| compound | space group | case | functional | remark | result | lab value |
|---|---|---|---|---|---|---|
| orthorhombic magnesium chromium oxide (MgCrO₄) | Cmcm | +2% axial strain along [001] at fixed cross-section | optB88-vdW | - | mean electron mass 2.68 m_e | - |
| rhombohedral Ge1 Sb2 Se2 Te2 | R3m | - | rVV10 | - | volume 30.0 Å³/atom | - |
| rhombohedral scandium gallium aluminum oxide (ScGa₂AlO₆) | R3 | [0001] axis strained uniaxially by +2.4% | PET-OMAD-S (machine-learned potential) | - | volume 10.0 Å³/atom | - |
| Zn2GeP2Cl2 | C2 | - | PET-OMat-S+D3(BJ) (machine-learned potential) | - | bulk modulus 30 GPa | - |
| SrCaTi2O6 | Cmmm | - | rigid-ion Morse (force field) | - | volume 11.7 Å³/atom | - |
| hexagonal C1 Ni6 Sn2 | P-62m | - | DFT (LDA) | - | volume 11.7 Å³/atom | - |
| monoclinic AlNbO₄ | C2/m | (100) biaxial strain, ε = +4.5% | DFT (LDA) | doubtful | hole mass (harmonic mean over directions) 3.744 m_e | - |
| trigonal Cd1 Mg1 S1 Se1 | P3m1 | - | DFT-PBEsol | without LO-TO splitting | top optical phonon 331 cm-1 | - |
| rhombohedral Cl3 I3 Rb2 Se1 | R3m | at 4 gigapascals | DFT-HSE06 | - | calculated band gap 1.58 eV | - |
| Bi1 Cd1 Cl1 Se2 | - | sheet | DFT-PBEsol | - | electron affinity 4.92 eV | - |
| In2GaAlP4 | Cm | -2% biaxial strain in the (001) plane | DFT-r2SCAN | without LO-TO splitting | top optical phonon 446 cm-1 | - |
| tetragonal magnesium cadmium zinc telluride (MgCd₂ZnTe₄) | I-4 | - | GLLB-SC | - | mean electron mass 0.12 m_e | - |
| monoclinic intermetallic TaNbAl₄ | P2 | constrained to the TaNbSi₄ lattice | DFT-PBEsol | - | mean distance to the nearest neighbour 2.669 Å; mean distance from the Al site to its first shell of neighbours 2.860 Å | - |
| tetragonal zinc chromium oxide (ZnCr₂O₄) | I4₁/amd | (001) biaxial strain, ε = +2.25% | DFT-PBEsol | - | mean electron mass 0.82 m_e | - |
| rhombohedral lead tin telluride (Pb₆SnTe₇) | R-3 | - | SevenNet-0 (machine-learned potential) | - | energy of formation -0.42 eV/atom | - |
| cubic As1 Na3 S4 | I-43m | - | DFT-r2SCAN | doubtful | calculated band gap 1.96 eV | - |
| tetragonal hafnium zirconium tin oxide (HfZr₂SnO₈) | I-42m | - | optB88-vdW | - | mean electron mass 0.81 m_e | - |
| monoclinic Pb5 Se3 Te2 | C2/m | (001) biaxial strain, ε = -1% | DFT-PBEsol | - | calculated band gap 0.17 eV | - |
| TiSnSi2O8 | P3 | - | DFT-PBEsol | - | lattice constant a 5.308 Å; lattice constant c 9.424 Å; density 2.533 g/cm³; mean distance to the nearest neighbour 1.703 Å; shortest distance from O to its first shell of neighbours 1.613 Å; longest distance from O to its first shell of neighbours 1.939 Å | - |
| rutile SnO₂ | P4₂/mnm | (110) biaxial strain, ε = -0.75% | DFT (LDA) | without LO-TO splitting | top optical phonon 762 cm-1 | unstrained SnO2 (rutile, P42/mnm): highest zone-centre phonon = 777 cm⁻¹ (single crystal, B2g mode) |
| tetragonal Ge1 S2 Sn1 | P4/mmm | - | DFT (LDA) | - | volume 21.3 Å³/atom | - |
| monoclinic intermetallic IrCu₃Al₈ | C2 | - | SevenNet-0 (machine-learned potential) | without LO-TO splitting | top optical phonon 310 cm-1 | - |
| tetragonal hafnium zirconium oxide (HfZrO₄) | I4₁/a | [001] axis strained uniaxially by -1.2% | PET-OMat-S (machine-learned potential) | - | volume 11.3 Å³/atom | - |
| tetragonal Cr1 O5 P1 | P4/n | - | DFT-r2SCAN | - | mean electron mass 2.82 m_e | - |
| SnGeSi6 | R3m | - | DFT-PBE | - | volume 22.5 Å³/atom | - |
| AlB2-type MgB2 | P6/mmm | - | PBE+U | - | volume 9.6 Å³/atom | volume = 9.68 Å³/atom (diffraction) |
| ZrPdSe4 | P2/m | -1.2% uniaxial strain along [001] | r2SCAN+rVV10 | - | density of states within about 0.2 eV of the Fermi level 0.238 states/eV per atom | - |
| monoclinic Hf1 S2 Se2 Sn1 | P2/m | - | PBE+D3(BJ) | - | volume 23.6 Å³/atom | - |
| cubic intermetallic Co₃NiFe₄ | Im-3m | [001] axis strained uniaxially by -3% | EAM (force field) | - | volume 11.4 Å³/atom | - |
| trigonal Se1 Te1 Zn2 | P3m1 | - | Stillinger-Weber (force field) | - | lowest optical phonon at the zone centre (negative if imaginary) 76.22 cm⁻¹ | - |
| tetragonal Cu1 La1 O1 S1 | P4/nmm | (110) biaxial strain, ε = +1.5% | DFT-PBE | - | volume 17.4 Å³/atom | unstrained Cu1 La1 O1 S1 (P4/nmm): volume = 17.00 Å³/atom (diffraction) |
| Ni4Hg3Si3 | Pm | - | DFT-PBEsol | - | volume 14.8 Å³/atom | - |